cubic Gd4Ru7Ge6 (Im-3m) by PBE+U -> volume 17.6 Å³/atom
monoclinic BaBiO3 (C2/m), +4.5% [001] uniaxial strain by MACE-MPA-0 (machine-learned potential) -> volume 17.4 Å³/atom; vs lab value: unstrained BaBiO3 (C2/m): volume 16.51 Å³/atom (diffraction)